DFT results

Formula  Symmetry  System  Functional  V/N [Å³ per atom]  expt.
AgYO2  P6_3/mmc  -  PET-OMAD-S (machine-learned potential)  16.1  -
3R-CaGe2  R-3m  -  rev-vdW-DF2  24.4  -
fluorite-type Ga2Au  -  at 10 GPa  MACE-MPA-0 (machine-learned potential)  17.9  Ga2Au (Fm-3m) at ambient pressure: volume = 18.57 Å³/atom (diffraction)
LaNiBN  P4/nmm  -  PBE  13.1  volume = 13.29 Å³/atom (diffraction)
GaBPSb  P3m1  -  PET-MAD-S 1.6 (machine-learned potential)  19.2  -
Hf2Nb2C3  I4/mmm  -  PBE  13.5  -
Na  Im-3m  started as bcc  PBE  37.8  volume = 37.71 Å³/atom (5 K, diffraction)
AlB2N2P  I-4m2  -  rev-vdW-DF2  9.5  -
wurtzite zinc oxide  P6_3mc  at 4 GPa  LDA  11.0  ZnO (P63mc) at ambient pressure: volume = 11.80 Å³/atom (diffraction)
Al2TaTi  I4/mmm  -  PBEsol  16.0  -
hexagonal lanthanum oxysulfide  -  -  PET-OMat-S+D3(BJ) (machine-learned potential)  19.4  volume = 19.70 Å³/atom (diffraction)
AuHf2  I4/mmm  +1.6% biaxial strain in the (001) plane  PBE+rVV10L  20.5  unstrained AuHf2 (I4/mmm): volume = 20.19 Å³/atom (diffraction)